Q: What does GGA-PBEsol give for L10 PtFe?
A: The N(E) within ~0.4 eV of EF is 0.782 states/eV per atom, the degree of spin polarisation around EF is -28.99 % and the largest local spin magnetic moment μ_spin is 2.925 μ_B.
In experiments on it, the ordered moment is 2.8 μB (for Fe, by neutron diffraction, on a bulk sample).

Q: What does DFT-LDA give for a MoTa5(010) slab (Cmmm) (13.8 Å film)?
A: The N(E) within ~0.2 eV of EF is 1.219 states/eV per atom.

Q: What does BEEF-vdW give for Sr2IrNi3Sn4 (P-4m2)?
A: The N(E) within ~0.4 eV of EF is 0.616 states/eV per atom.

Task: estimate the GGA-PBEsol result for a SnAg2RaS4(010) slab (I222) (14.5 Å film).
Answer: EA 4.2 eV

Task: estimate the r²SCAN result for GaZn3O4 (I-42m).
Answer: N(E) within ~0.4 eV of EF 0.100 states/eV per atom

Task: estimate the HSE result for an AlAu3Pd(110) slab (C2/m) (11.4 Å film).
Answer: N(E) within ~0.2 eV of EF 0.245 states/eV per atom

Task: estimate the HSE result for Rb2OsO4 (I-42m).
Answer: formation energy from the elements -1.3 eV per atom

Task: estimate the GGA-PBEsol result for a (0001) film of Mn3Co (about 8 Å thick).
Answer: N(E) within ~0.2 eV of EF 1.359 states/eV per atom

Task: estimate the HSE result for an As_S center in ordered Hg0.5Zn0.5C2N2S2 (P1) (1 in 8) (remark: doubtful: it includes the strain energy of another functional's geometry).
Answer: substitution energy E_sub 1.4 eV

Task: estimate the HSE result for the (10-10) surface of Mg3Ir2PdIn3 (P-62m) (13.3 Å film).
Answer: work function Φ 4.1 eV

Task: estimate the MACE-MPA-0 (machine-learned potential) result for an ordered Ge0.75Si0.25(110) slab (I-42d) (15.9 Å film, hydrogen-capped).
Answer: E_surf with the bulk solid and H2 molecules as reference states 0.249 J/m^2

Task: estimate the HSE06@PBE result for a 2D sheet of ordered BiSbTe1.5Se1.5.
Answer: calculated Eg 0.8 eV

Q: What does HISS give for pyrochlore Sn2La2O7?
A: The calculated largest eigenvalue gap in the neighborhood of the Fermi level is 5.330 eV and the calculated electronic gap between occupied and empty levels is 5.330 eV.
In experiments on it, the band gap is 4.5 eV (pyrochlore).

Q: What does DFT-LDA give for a Pb_Al center (site 1 of 7) in Al7P5Sb2 (Cm) (1 in 21) (remark: doubtful)?
A: The cell spin magnetic moment is 0.347 μ_B and the largest local spin magnetic moment μ_spin is 0.036 μ_B.

Task: estimate the GGA-PBEsol result for a Hf_Gd center (6-fold site) in RuGd7I12 (R-3) (1 in 14) (remark: doubtful).
Answer: calculated electronic gap between occupied and empty levels 0.000 eV

Q: What does MACE-MPA-0 (machine-learned potential) give for ordered CsRbTe0.5S0.5Se2 (Cm)?
A: The bulk modulus is 11 GPa.